DFT-PBEsol gives BiAgCa [P63mc] (at 2 GPa) a volume of 24.7 Å³ per atom.

DFT-PBEsol predicts that CdNiY2 [P21/m] has a volume of 22.3 Å³ per atom.

PET-MAD-S 1.6+D3(BJ) (machine-learned potential) gives Hf4Y3LaO14 [R-3m] a volume of 13.2 Å³ per atom.

EAM (force field) predicts that AlPd5 [Pmmn] has a volume of 15.0 Å³ per atom.

MACE-MPA-0 (machine-learned potential) predicts that Ni8ZrHfAs4 [Cmmm] has a volume of 13.5 Å³ per atom.

MS1 predicts that LuYN2 [P-3m1] (at 16 GPa) has a volume of 13.0 Å³ per atom.

MACE-MPA-0 (machine-learned potential) predicts that RhSr2CdO5 [Immm] (-0.75% (001) biaxial strain) has a volume of 14.6 Å³ per atom.

MS0 gives In4N3P [Cm] a volume of 18.0 Å³ per atom.

PET-OMAD-S (machine-learned potential) predicts that HfAu2BaSe4 [I222] has a volume of 27.3 Å³ per atom.

WC predicts that cubic CaSiO3 perovskite [Pm-3m] (uniaxial strain ε = -4.5% along [001]) has a volume of 8.9 Å³ per atom. In the lab, unstrained CaSiO3 (P-1) shows a volume of 13.23 Å³/atom (diffraction).

DFT-PBEsol predicts that Bi3In3Cu [Fmm2] has a volume of 25.4 Å³ per atom.

hybrid DFT (HSE06) gives NiTaB [Cmcm] a volume of 10.9 Å³ per atom.

DFT-PBEsol predicts that Mg2Sc2Pt3 [R-3m] has a volume of 18.2 Å³ per atom.

DFT-PBEsol predicts that Ir6MoTa [P-6m2] has a volume of 14.4 Å³ per atom.

PET-OMAD-S (machine-learned potential) predicts that Fe2CoAl2Ga2 [Fmmm] has a volume of 12.7 Å³ per atom.

PET-OMat-S (machine-learned potential) gives Hg5Cd2S4Se3 [R3m] a volume of 28.3 Å³ per atom.